Computed values

compound, symmetry, observed, functional, remark, calculated band gap [eV]
Zn₇(CN₂)₆(OH)F, Imm2, -, DD-r²SCANH with spin-orbit coupling, -, 5.5
BaSnSeS2, Pnma, -, DD-RSH-CAM with spin-orbit coupling, -, 1.2
Al2WN4, R-3, -, HSE, -, 3.8
Pr2BC2, C2/m, -, r²SCAN, 4f levels left out, 0.0
SnAl₂Ga₃La₃O₁₄, P321, -, HSE, -, 5.5
PbPtSe3, P21/m, -, HSE, -, 0.0
HgZnS2, R3m, -, HSE, -, 1.4
Tl₂Si₂O₅, Pbcn, -, an optimally tuned hybrid with spin-orbit coupling, -, 4.2
Al₂SiO₅, C2/c, "Al2SiO5 (Pnma): band gap 9.1 eV (single crystal, XPS valence edge plus core-level electron energy loss onset)", HSE, -, 8.0
ordered Hg₀.₅Zn₀.₅Te, I4̄2d, -, HSE, -, 1.1
AcAs, Fm3̄m, -, r²SCANh, -, 0.7
Pd3P4S2, P21/c, -, HSE06+D3, -, 1.6